[PET-MAD-S 1.6+D3(BJ) (machine-learned potential)] rock-salt CsCl in Fm-3m, at 3 GPa: average volume per atom = 36.4 Å^3/atom; vs lab value: CsCl (Fm-3m) at ambient pressure: volume 43.24 Å³/atom (diffraction)
[MACE-MPA-0 (machine-learned potential)] Co3RuSi8 in C2/m, No. 12: average volume per atom = 13.5 Å^3/atom
[DFT-r2SCAN] HfCoF6 in Cmme, No. 67: magnetic moment = 0.00 μB/atom
[RPBE] AlTa3C2 in P63/mmc, No. 194, biaxially strained by +2% in the (0001) plane: D(E) averaged from about 0.4 eV below to about 0.4 eV above EF = 0.266 states/eV per atom